First-principles data

BaCuTeF [No. 129]
functional: HSE06
computed E_gap: 1.9 eV
experiment: band gap = 2.3 eV

Na2CdMnCl6 [R3]
functional: HSE06
computed E_gap: 4.2 eV

Ba3CeRe2N8 [No. 164]
functional: HSE06
computed E_gap: 2.3 eV

CaAgCrCl6 [No. 163]
functional: r2SCAN+U
computed E_gap: 2.1 eV

AgInSnSe3 [No. 63]
functional: HSE06
computed E_gap: 1.1 eV

K4La3ScS8 [No. 166]
functional: r2SCAN+rVV10
computed E_gap: 2.5 eV

WMoTe3Se [No. 187]
functional: HSE06
computed E_gap: 0.7 eV

TaMn4Pt15 [P4/mmm]
functional: r²SCAN
computed E_gap: 0.0 eV

Sr3PtP4 [Immm]
functional: HSE06
computed E_gap: 0.0 eV

BaAuAs [No. 187]
functional: HSE06
computed E_gap: 0.0 eV

Pb2SiS4 [No. 14]
functional: r²SCAN
computed E_gap: 2.5 eV

TlCoUSe3 [No. 63]
functional: HSE06
computed E_gap: 1.7 eV